PBE predicts that Os7Lu3B2 (No. 166) has an E_form of -0.3 eV per atom.
HSE06+D3 predicts that Cd3Sr2I10 (No. 166) has a magnetic moment of 0.0 μ_B/atom.
Experimentally, LiCoPO4 (olivine, Pnma) has an ordered moment of 3.35 μB (for Co). Experimentally, LiCoPO4 (olivine, orthorhombic, Pnma) has a saturation moment per atom of 0.5143 μB (along b, pulsed-field magnetization). PBE gives LiCoPO4 (Cmcm) a maximum local magnetic moment of 2.48 Bohr magnetons, a μ_0M_s of 0.00 T and a ferromagnetic stabilization energy relative to the lowest competing magnetic order of -13 meV per magnetic atom.
r²SCAN+U predicts that MnVO3 (Cc) has a theoretical smallest direct gap of 0.67 eV.
r2SCAN gives CaNa6SeS3 (No. 186) a mean atomic volume of 25 Å³ per atom.
r2SCAN predicts that Al2LuGd (No. 123) has an E_form of -0.4 eV per atom.
r2SCAN gives KGe2N3 (No. 15) a theoretical smallest direct gap of 2.90 eV.
r2SCAN predicts that HfZrB8 (Amm2) has a rigidity modulus of 242 GPa and a Young modulus of 546 GPa.